{"formula": "tetragonal NbSn2", "sg": "I4/mcm, No. 140", "experiment": "NbSn2 (Fddd): band gap 0 eV (a metal, no gap)", "xc": "TM", "calculated band-gap energy [eV]": 0.00}
{"formula": "KBaP", "sg": "F-43m", "xc": "PBEsol", "Hill-averaged shear modulus G_H [GPa]": 12.36, "Hill Young's modulus E_H [GPa]": 32.07, "stiffness matrix element C11 [GPa]": 50.09, "stiffness matrix element C12 [GPa]": 14.48, "stiffness matrix element C44 [GPa]": 9.65}
{"formula": "tetragonal Zn2GeSnAs4", "sg": "I-42m, No. 121", "xc": "MACE-MPA-0 (machine-learned potential)", "formation enthalpy [eV atom⁻¹]": -0.17}
{"formula": "monoclinic ScCoBC", "sg": "Pm, No. 6", "case": "ordered Pm structure with 33% unlike-atom pairs", "xc": "HSE06", "remark": "doubtful: it includes the strain energy of another functional's geometry", "formation enthalpy [eV atom⁻¹]": -0.20}
{"formula": "MoInOF2", "sg": "P4/mmm", "xc": "PBEsol", "volume [Å³ per atom]": 14.2}
{"formula": "orthorhombic beryllium silicon nitride", "case": "uniaxial strain ∥ [010]: -2.4%, transverse dimensions constant", "xc": "r2SCAN", "E_strain [meV per atom]": 7.909, "σ (uniaxial, tension positive) [GPa]": -12.47}
{"formula": "Cs2TaOBr5", "sg": "I4mm", "case": "at 6 GPa", "xc": "HSE06", "calculated band-gap energy [eV]": 2.62}
{"formula": "orthorhombic SnSi5", "sg": "C222, No. 21", "xc": "MACE-MPA-0 (machine-learned potential)", "formation enthalpy [eV atom⁻¹]": 0.09}
{"formula": "CuTi", "sg": "Pm-3m", "case": "on the lattice of CuZr", "xc": "PBEsol", "remark": "without LO-TO splitting", "highest-frequency Γ mode without LO–TO splitting [cm⁻¹]": 136}
{"formula": "tetragonal Ga3Al2As5", "sg": "I-4m2, No. 119", "case": "(001)-plane biaxial strain: -1%", "xc": "PET-MAD-S 1.6 (machine-learned potential)", "volume [Å³ per atom]": 22.6}
{"formula": "triclinic Cu2HgPbS3Se", "sg": "P1, No. 1", "case": "ordered P1 structure with 50% unlike-atom pairs", "xc": "r2SCAN", "DOS within ~0.4 eV of E_F [states/eV per atom]": 0.382, "total-energy difference E − E(ordered Cm) [meV per atom]": 1.850}
{"formula": "tetragonal YOs2Ge2", "sg": "I4/mmm, No. 139", "xc": "r2SCAN", "DOS within ~0.2 eV of E_F [states/eV per atom]": 0.578, "Hill-averaged shear modulus G_H [GPa]": 71.81, "Hill Young's modulus E_H [GPa]": 187.7, "stiffness matrix element C11 [GPa]": 258.3, "stiffness matrix element C12 [GPa]": 103.1, "stiffness matrix element C13 [GPa]": 122.3}
{"formula": "cubic KHgBr3", "sg": "Pm-3m, No. 221", "xc": "LDA", "softest optical mode frequency at q = 0 (negative if unstable) [cm⁻¹]": -42.61}
{"formula": "monoclinic SnTiSe3Te", "sg": "Cm, No. 8", "xc": "r²SCAN+rVV10", "DOS within ~0.2 eV of E_F [states/eV per atom]": 0.177}
{"formula": "orthorhombic Fe5Al3", "sg": "Cmmm, No. 65", "case": "uniaxially strained by -1.5% along [001]", "xc": "r2SCAN", "remark": "doubtful: it relaxed to a cell whose proportions differ from the given one's by over 8%", "DOS within ~0.2 eV of E_F [states/eV per atom]": 0.734, "spin polarisation in the vicinity of the Fermi level [%]": -46.56, "maximum spin magnetic moment on a single atom [μ_B]": 2.740, "E_strain [meV per atom]": 2.109, "σ (uniaxial, tension positive) [GPa]": -2.988}
{"formula": "monoclinic Ag2SiTe3", "sg": "Cm, No. 8", "xc": "MVS", "DOS within ~0.4 eV of E_F [states/eV per atom]": 0.304}